Simulation summary

Compound; Symmetry; Case; Theory; Remark; Result; lab value
GaAl2P3; Cc; Ag on Ga's site; r²SCAN, against HSE06's band edges; -; deepest defect transition level, from the nearer of the VBM and CBM 0.97 eV; -
trigonal AlSiTe3; P-31m; -; HSE; -; theoretical VBM–CBM gap 1.88 eV; -
rhombohedral MgNi4O8; R3m; -; r²SCAN+U; -; "D_calc 4.85 g/cc; energy above the convex hull of competing phases 112 meV/atom"; -
BaHfS3; Pnma; -; r²SCAN+rVV10; -; average volume per atom 24.4 Å^3/atom; -
rhombohedral CuUF6; R-3; (01-12) face; r²SCAN+rVV10; may be polar; surface formation energy 0.63 J/m2; -
hexagonal LaAl2; P6/mmm; (11-22) face; r²SCAN; -; WF 3.31 eV; -
double perovskite Ba2MgMoO6; -; -; HSE; -; "theoretical direct gap Eg^dir 3.51 eV; theoretical band gap with SOC 3.45 eV"; band gap 2.7 eV (powder, diffuse reflectance)
ilmenite-type MgSnO3; -; -; G0W0 with the Bethe-Salpeter equation (from r²SCAN); -; "lowest zero-momentum exciton energy EX (G0W0/BSE) 5.20 eV; theoretical exciton binding energy included in the optical gap 0.34 eV"; -
triclinic LaZr15O32; P1; -; PBE0; -; theoretical VBM–CBM gap 2.54 eV; -
orthorhombic Ho3GaO6; Cmc21; -; r²SCAN; 4f moments left out; net magnetization 0.00 μB per atom; -
KZn4Sb3O12; R3; (4-1-32) surface; r²SCAN; may be polar; surface formation energy 1.24 J/m2; -
monoclinic Hg5In2S8; C2; -; HSE; -; "theoretical direct gap Eg^dir 1.18 eV; theoretical band gap with SOC 1.18 eV"; -
monoclinic Zr5TiN6; C2/m; -; r²SCAN; -; "shear modulus 159 GPa; Young's modulus 398 GPa"; -
monoclinic Sr4Sn11TcO16; Pm; -; r²SCAN; -; "D_calc 5.63 g/cc; E_coh 4.70 eV/atom"; -
BaLu2Te4; Pnma; -; HSE; -; theoretical VBM–CBM gap 1.35 eV; -
triclinic N2S4O2; P-1; -; HSE; -; theoretical direct gap Eg^dir 3.28 eV; -
tetragonal CePd2Ga2; P4/nmm; -; r²SCAN; -; average volume per atom 19.2 Å^3/atom; -
triclinic AgSi23O48; P1; -; r²SCAN; -; ΔEf -2.81 eV/atom; -
orthorhombic Sr3Sn4Sb; Cmc21; -; r²SCAN+rVV10; -; ΔEf -0.68 eV/atom; -
monoclinic ZrTi4N6; C2/m; -; r²SCAN, harmonic; -; "r2SCAN wavenumber of the lowest Γ-point optical phonon (negative when imaginary) 108 1/cm; highest q = 0 phonon frequency from the analytic part of the r2SCAN dynamical matrix 691 1/cm; lowest cell-doubling phonon frequency (r2SCAN, negative if imaginary) 84 1/cm; max. imag. phonon freq. (r2SCAN, listed as negative, 0 if none) 0 1/cm; maximum phonon frequency (r2SCAN) 691 1/cm; r2SCAN phonon frequency averaged over all modes 385 1/cm"; -
orthorhombic ScCuGe; Pnma; -; r²SCAN; -; "shear modulus 64 GPa; Young's modulus 161 GPa"; -
PtBrCl; R-3m; -; r²SCAN+rVV10; -; bulk modulus B0 17 GPa; -
orthorhombic Rb2MoO4; Pnma; -; HSE; -; net magnetization 0.00 μB per atom; -
cubic SrZrO3; Pm-3m; -; r²SCAN+rVV10, averaged at 300 K; -; direction-averaged hole mass 1.93 mₑ; -